First-principles data

* Ga2NSb (#156), at 15 GPa: HSEsol theoretical band-gap energy 0.00 eV
* sodium hexafluorotantalate (#225), (111)-plane biaxial strain: +3%, cell clamped out of plane: LDA theoretical band-gap energy 6.43 eV
* KBe2F5 (#5), +1% [001] uniaxial strain: PET-OMAD-S+D3(BJ) (machine-learned potential) volume 12.8 Å³/atom
* Ag2TlNbO4 (#121): GW (G0W0@PBEsol) theoretical band-gap energy 3.21 eV
* Sc2BiSbO8 (#65): PBEsol enthalpy of formation -2.25 eV per atom
* TaNb3O8F4 (#25): GW (G0W0@r²SCAN) theoretical band-gap energy 3.54 eV
* TiMnCo6 (P4/mmm), +0.5% biaxial strain in the (001) plane: PBEsol perpendicular strain ε_⊥ along the (001) normal -0.457 %
* rhombohedral ScCuO2, (0001) plane strained biaxially by +3%: r²SCAN-L average electron effective mass 0.76 m_e
* CsKH2Cl4 (#97), lattice parameters set to CsKH2Br4 values: HSE06 (remark: doubtful) hole effective mass m_h* harmonically averaged over directions 2.418 m_e
* LaPtAs (#109): MACE-MPA-0 (machine-learned potential) enthalpy of formation -1.30 eV per atom
* LiCa2AgCl6 (R3), at 0.5 GPa: LAK lowest photon energy hν with α ≥ 10 μm⁻¹ 5.847 eV, reflectance (589 nm) 7.747 %, index of refraction at 589 nm 1.771, extinction coefficient at 589 nm 0.000, index of refraction at 193 nm 2.136, extinction coefficient at 193 nm 0.315
* ScGa3Al3Sb7 (R3m): r²SCAN hole effective mass m_h* harmonically averaged over directions 0.189 m_e
* NiV2S4 (#12): LDA volume 13.8 Å³/atom
* Mg2HgCdSe4 (#157): PBE0 theoretical band-gap energy 2.32 eV
* ordered Hf1.5Zr0.5C (#166): r²SCAN volume 16.5 Å³/atom
* Ba2Ir2Al7Tl (#10): r²SCAN volume 22.5 Å³/atom
* MgCdZn4Se6 (#156): r²SCAN average electron effective mass 0.13 m_e
* BaHg2Bi4 (#65): rev-vdW-DF2 (remark: doubtful) D(E) averaged from about 0.2 eV below to about 0.2 eV above E_F 0.489 states/eV per atom
* Ba2MgUO6 (#225), (111) plane strained biaxially by +2%: r²SCAN+SOC elastic strain energy 8.295 meV atom⁻¹, ⟨σ_∥⟩ (tension positive) 4.397 GPa
* Pt2PdCo3 (P3m1): rMS-RPBEl D(E) averaged from about 0.2 eV below to about 0.2 eV above E_F 0.876 states/eV per atom, near-E_F spin polarization -58.90 %, largest on-site spin moment 2.031 Bohr magnetons
* Au4Ga3Sb3 (P3m1): WC (remark: doubtful: it includes the strain energy of another functional's geometry) enthalpy of formation -0.14 eV per atom
* HoSI (Pmmn): rev-vdW-DF2 a-axis lattice constant 4.195 Å, lattice constant b 5.353 Å, c-axis lattice parameter 8.878 Å, density ρ 5.395 g/cm3, average nearest-neighbor distance 2.816 Å [observed: a = 4.151 Å (single crystal, single-crystal X-ray diffraction, on the paper's own axes)]
* CaAgAs (#187): PBEsol volume 21.8 Å³/atom [observed: CaAgAs (P-62m): volume 21.32 Å³/atom (diffraction)]
* VFe (#74): r²SCAN (remark: doubtful) theoretical band-gap energy 0.00 eV